Simulation summary

| formula | space group | system | functional | remark | highest phonon wavenumber at q = 0 (without LO–TO splitting) [cm^-1] | experimental value |
|---|---|---|---|---|---|---|
| GaScP<sub>2</sub> | P3m1 | - | GGA-PBEsol | without LO-TO splitting | 383 | - |
| In<sub>4</sub>PAs<sub>2</sub>Sb | I-42m | - | GFN1-xTB (tight binding) | without LO-TO splitting | 329 | - |
| Ag<sub>4</sub>Au | Ccce | - | MACE-MPA-0 (machine-learned potential) | without LO-TO splitting | 153 | - |
| InB3Sb4 | P-43m | - | vdW-DF-cx | without LO-TO splitting | 521 | - |
| BiSnInAg<sub>9</sub> | Amm2 | - | MACE-MPA-0 (machine-learned potential) | without LO-TO splitting | 120 | - |
| Cr<sub>2</sub>S<sub>3</sub> | R-3 | - | DFT-LDA | without LO-TO splitting | 383 | highest zone-centre phonon = 363.5 cm⁻¹ (powder, Raman) |
| cubic perovskite TiSrO<sub>3</sub> | - | +4.5% (001) biaxial strain, out-of-plane dimension fixed | PET-OMat-S (machine-learned potential) | without LO-TO splitting | 462 | unstrained TiSrO3 (cubic perovskite, Pm-3m): highest zone-centre phonon = 546 cm⁻¹ (earlier experimental reports) |
| SnCuAg<sub>2</sub> | Pmm2 | - | DFT-LDA | without LO-TO splitting | 200 | - |
| SnSe | P4/nmm | - | DFT-LDA | without LO-TO splitting | 124 | - |
| CdCl<sub>2</sub> | - | freestanding sheet | GGA-PBEsol | without LO-TO splitting | 233 | - |
| gamma''-FeN | - | - | optB88-vdW | without LO-TO splitting | 639 | - |
| MoSe2 | - | sheet | optB86b-vdW | without LO-TO splitting | 347 | - |
| Zn<sub>5</sub>HgS<sub>6</sub> | P3m1 | - | Stillinger-Weber (force field) | without LO-TO splitting | 465 | - |
| wurtzite GaAs | P63mc | -0.75% uniaxial strain along [11-20] | PET-MAD-S 1.6 (machine-learned potential) | without LO-TO splitting | 262 | GaAs (P63mc): highest zone-centre phonon = 267 cm⁻¹ (nanostructure, Raman scattering at room temperature) |
| cubic SrZrO3 | Pm-3m | - | GGA-PBE | without LO-TO splitting | 539 | - |
| Pb<sub>2</sub>SeTe | P-4m2 | - | PET-OMat-S (machine-learned potential) | without LO-TO splitting | 117 | - |
| 2H-SnS<sub>2</sub> | P-3m1 | (0001) biaxial strain, ε = +3% | PBEsol+D3(BJ) | without LO-TO splitting | 314 | unstrained SnS2 (P-3m1): highest zone-centre phonon = 339 cm⁻¹ (single crystal, room-temperature far-infrared reflectivity) |
| D022 Al<sub>3</sub>Ti | I4/mmm | - | SevenNet-0 (machine-learned potential) | without LO-TO splitting | 287 | - |
| Zr2CN | P4/mmm | +1.5% uniaxial strain along [001] | GGA-PBEsol | without LO-TO splitting | 526 | - |
| In2Ga2SSe3 | P3m1 | -3% uniaxial strain along [11-20] | SevenNet-0+D3(BJ) (machine-learned potential) | without LO-TO splitting | 271 | - |
| t-Te | - | pressure: 6 GPa | vdW-DF-C09 | without LO-TO splitting | 136 | Te (hexagonal (trigonal) tellurium, P3121) at ambient pressure: highest zone-centre phonon = 141.1 cm⁻¹ (Raman) |
| Ag<sub>5</sub>Cl<sub>4</sub>Br | I4/mmm | - | GGA-PBEsol | without LO-TO splitting | 193 | - |
| CuNiFeCr | P4mm | - | MACE-MPA-0 (machine-learned potential) | without LO-TO splitting | 253 | - |
| MoReO<sub>6</sub> | P42<sub>1</sub>2 | - | CHGNet 0.3.0 (machine-learned potential) | doubtful; without LO-TO splitting | 945 | - |